## chalcopyrite zinc tin phosphide, -1.5% [001] uniaxial strain
SevenNet-0 (machine-learned potential) results
E_strain: 0.856 meV/atom
tension-positive uniaxial stress: -0.775 GPa

## Ge3Si in R3m, No. 160
WC results
remark: doubtful: the gap is so narrow that the bands may be crossed or inverted
calculated minimum vertical band gap: 0.113 eV

## BiAlO3 in R3m, No. 160, +0.75% [11-20] uniaxial strain
AM05 results
directional harmonic mean hole mass ⟨1/mh*⟩⁻¹: 1.367 mₑ

## cubic SrTiO3 in Pm-3m
PBE results
remark: doubtful
directional harmonic mean hole mass ⟨1/mh*⟩⁻¹: 1.153 mₑ

## HfPtSi in F-43m, +1% uniaxial strain along [001]
HSE06@PBE results
calculated minimum vertical band gap: 2.658 eV

## galena (lead sulfide) in Fm-3m, No. 225, at a pressure of 8 GPa
PBEsol results
mean atomic volume: 23.1 Å³ per atom
experimental value: PbS (Fm-3m) at ambient pressure: volume 25.86 Å³/atom (120 K, diffraction)

## In2SbAs in P-4m2, No. 115
r2SCAN results
mean atomic volume: 31.8 Å³ per atom

## FeCoB in Ima2, No. 46, under biaxial strain of -2% in the (001) plane
PBE results
net magnetization: 1.01 μB per atom

## CaZn3O4 in Amm2
r2SCAN results
heat of formation: -1.94 eV per atom

## Mo2Se3Te in P3m1, No. 156, under biaxial strain of +0.75% in the (0001) plane
PBE+D3(BJ) results
mean atomic volume: 21.0 Å³ per atom

## AsTaO4 in Cmmm, started as P-1
PBE results
energy relative to the Cmmm phase: 0.00 meV/atom

## zinc-blende tin carbide in F-43m, No. 216
r2SCAN+rVV10 results
mean atomic volume: 16.0 Å³ per atom

## In2GaSb3 in P3m1, No. 156
MS2 results
remark: doubtful: it includes the strain energy of another functional's geometry
heat of formation: -0.07 eV per atom

## Rb3NaNi2F8 in P-3m1, No. 164
PBE+U results
heat of formation: -2.63 eV per atom

## YV4Ag3O12 in C2/m
PBE+U results
mean atomic volume: 11.1 Å³ per atom

## RbAuC2N2 in R-3, -1.6% biaxial strain in the (0001) plane
revPBE results
calculated bandgap: 3.61 eV

## Si7C in C2/m, No. 12, under biaxial strain of +2.25% in the (001) plane
r2SCAN results
mean atomic volume: 18.0 Å³ per atom

## CaMgMo2Se8 in I-4, No. 82
PBEsol results
calculated bandgap: 0.00 eV

## RuCo in Cmmm, No. 65
PBEsol results
heat of formation: 0.42 eV per atom

## Sb2Fe4O9 in Cc
PBE+U results
maximum spin magnetic moment on a single atom: 3.750 μ_B

## TaMo2C3 in P-6m2, +0.8% uniaxial strain along [0001]
PBE results
mean lateral strain ε_lat: -0.157 %

## Mg3Sb2 in P-3m1
PBEsol results
Voigt–Reuss–Hill shear modulus: 18.95 GPa
Young's modulus (Voigt–Reuss–Hill average): 49.91 GPa
C11: 76.39 GPa
C12: 39.54 GPa
C13: 23.98 GPa
C33: 81.59 GPa
experimental value: shear modulus 15.7 GPa (resonant ultrasound spectroscopy), Young's modulus 41 GPa (approximate value)

## ScB2N3 in Cmcm, No. 63
rev-vdW-DF2 results
mean atomic volume: 9.5 Å³ per atom

## TaWSe2Te2 in P-6m2, No. 187, at a pressure of 6 GPa
rev-vdW-DF2 results
DOS within ~0.2 eV of EF: 0.505 states/eV per atom